Simulation summary

When PdSnS (P213) is calculated with r²SCAN+rVV10, the density is 7.36 g/cm³, the E_hull (compound itself excluded from the hull) is -27 meV atom⁻¹ and the cohesive energy E_c is 4.23 eV/atom.

When Rh7Ru (Fm-3m) is calculated with r²SCAN, the computed E_g is 0.0 eV.

When the (11-23) surface of Ir3Mg2Si (R-3m) is calculated with r²SCAN, the surface energy is 1.8 J m⁻².

When 1T-HfSe2 (P-3m1) is calculated with rev-vdW-DF2, the computed E_g is 0.3 eV. In experiments on it, the band gap is 1.31 eV (20 K, transmittance and thermoreflectance).

When Al4CoCe (Pmma) is calculated with PBEsol, the average volume per atom is 17 Å³ per atom.

When Dy3S2 (R-3m) is calculated with r²SCAN, the shear modulus G is 47 GPa and the modulus of elasticity in tension is 117 GPa.

We ran r²SCAN on Cr6CN2 (P-31m) and found that its magnetic moment per atom is 0.0 μB/atom.

We ran r²SCAN on a boron interstitial defect in MoHfC2 (R3m) and found that its E_b of one added B atom is -1.61 eV, its volume change on inserting one B atom is 3.9 Å3 and its total magnetic moment of the cell with one extra B atom relative to the pristine cell is 0.00 μ_B.